Calculated properties

Crystal & Symmetry & System & experimental value & Theory & Theoretical E$_{g}$ (direct) [eV] \\
\hline
Cu2InAlS4 & I-42m & on the lattice of Cu2GaAlS4 & - & GGA-PBEsol & 0.802 \\
ordered In$_{0.25}$Ga$_{0.75}$N & P$\bar{4}$3m, No. 215 & uniaxially strained by -1% along [110] & In0.25Ga0.75N (alloy, wurtzite, P63mc): band gap = 2.71 eV (film, spectroscopic ellipsometry) & HSE & 2.139 \\
SrB$_{2}$PtO$_{6}$ & R$\bar{3}$, No. 148 & under biaxial strain of +3% in the (11$\bar{2}$0) plane, other dimensions fixed & - & GGA-PBEsol & 2.303 \\
AlB$_{2}$P$_{2}$As & I$\bar{4}$m2, No. 119 & (001) plane strained biaxially by +2% & - & HSE & 1.436 \\